First-principles data

cubic ScZrRuFe (F-43m)
functional: r2SCAN meta-GGA
unit-cell parameter a: 6.359 Å

rhombohedral SnSb<sub>2</sub>Te<sub>4</sub> (R-3m), platinum dopant on an antimony site, 1 in 8
functional: r2SCAN+rVV10
unit-cell parameter a: 4.298 Å
c-axis lattice parameter: 41.51 Å
average bond length at the dopant site (6 nearest neighbors): 2.793 Å
volumetric strain based on volume per atom: -2.938 %

cubic MnFe<sub>2</sub>Si (Fm-3m), silver dopant on a manganese site, 1 in 8
functional: DFT (PBEsol)
unit-cell parameter a: 5.548 Å
average bond length at the dopant site (8 nearest neighbors): 2.506 Å
volumetric strain based on volume per atom: 1.526 %

orthorhombic silver tetrathiophosphate (Ag<sub>3</sub>PS<sub>4</sub>) (Pmn2<sub>1</sub>), niobium dopant on a silver site (site 1 of 2), 1 in 12
functional: HSE06 hybrid DFT
unit-cell parameter a: 7.630 Å
unit-cell parameter b: 7.170 Å
c-axis lattice parameter: 6.652 Å
average bond length at the dopant site (4 nearest neighbors): 2.313 Å
volumetric strain based on volume per atom: 3.429 %

B-tantala
functional: r2SCAN meta-GGA
unit-cell parameter a: 12.85 Å
unit-cell parameter b: 4.873 Å
c-axis lattice parameter: 5.542 Å
measured: a = 12.785, b = 4.854, c = 5.528 Å (X-ray powder diffraction, on the paper's own axes)

orthorhombic LaZn<sub>4</sub> (Cmcm)
functional: r2SCAN meta-GGA
unit-cell parameter a: 6.299 Å
unit-cell parameter b: 10.22 Å
c-axis lattice parameter: 6.006 Å
measured: a = 6.34, b = 10.312, c = 6.122 Å (296 K, diffraction, on the paper's own axes)

cubic GdNi<sub>7</sub>O<sub>12</sub> (Im-3), tin dopant on a nickel site (6-fold site), 1 in 14
functional: DFT (PBEsol)
unit-cell parameter a: 7.177 Å
average bond length at the dopant site (6 nearest neighbors): 2.028 Å
volumetric strain based on volume per atom: 3.068 %

orthorhombic yttrium scandate (YScO<sub>3</sub>) (Imma), barium dopant on an yttrium site, 12.5% Ba
functional: r2SCAN meta-GGA
unit-cell parameter a: 5.642 Å
unit-cell parameter b: 8.124 Å
c-axis lattice parameter: 5.557 Å
average bond length at the dopant site (5 nearest neighbors): 2.617 Å
volumetric strain based on volume per atom: 1.818 %

tetragonal LaIrPdAs<sub>2</sub> (P4/nmm)
functional: r2SCAN meta-GGA
unit-cell parameter a: 4.424 Å
c-axis lattice parameter: 9.834 Å

cubic Ag<sub>3</sub>Te (Pm-3m)
functional: r2SCAN meta-GGA
unit-cell parameter a: 4.316 Å

tialite (aluminium titanate), nickel dopant on an aluminum site, 1 in 12
functional: HSE06 hybrid DFT
unit-cell parameter a: 3.590 Å
unit-cell parameter b: 9.370 Å
c-axis lattice parameter: 9.671 Å
average bond length at the dopant site (6 nearest neighbors): 1.988 Å
volumetric strain based on volume per atom: 0.660 %

hexagonal Ti<sub>2</sub>CAs (P6<sub>3</sub>/mmc)
functional: r2SCAN meta-GGA
unit-cell parameter a: 3.203 Å
c-axis lattice parameter: 11.94 Å

monoclinic ordered GaTe<sub>0.5</sub>S<sub>0.5</sub> (Cm), silicon dopant on a gallium site (site 1 of 6), 1 in 18
functional: r2SCAN+D3(BJ)
unit-cell parameter a: 16.37 Å
unit-cell parameter b: 3.924 Å
c-axis lattice parameter: 10.47 Å
average bond length at the dopant site (4 nearest neighbors): 2.245 Å
volumetric strain based on volume per atom: -0.188 %

Cd2Zn5S5Se2 (R3m), Cl substituting for S (site 4 of 5), 1 in 15
functional: r2SCAN meta-GGA
unit-cell parameter a: 3.956 Å
c-axis lattice parameter: 69.17 Å
average bond length at the dopant site (4 nearest neighbors): 2.664 Å
volumetric strain based on volume per atom: 1.237 %

rhombohedral gallium(II) sulfide (GaS) (R-3m), aluminum dopant on a sulfur site, 1 in 26
functional: r2SCAN+rVV10
unit-cell parameter a: 3.619 Å
c-axis lattice parameter: 22.89 Å
average bond length at the dopant site (3 nearest neighbors): 2.456 Å
volumetric strain based on volume per atom: 0.080 %

rhombohedral ordered PbS<sub>0.125</sub>Se<sub>0.375</sub>Te<sub>0.5</sub> (R-3m), arsenic dopant on a tellurium site (site 1 of 2), 1 in 8
functional: r2SCAN meta-GGA
unit-cell parameter a: 8.894 Å
c-axis lattice parameter: 21.83 Å
average bond length at the dopant site (6 nearest neighbors): 3.042 Å
volumetric strain based on volume per atom: -1.641 %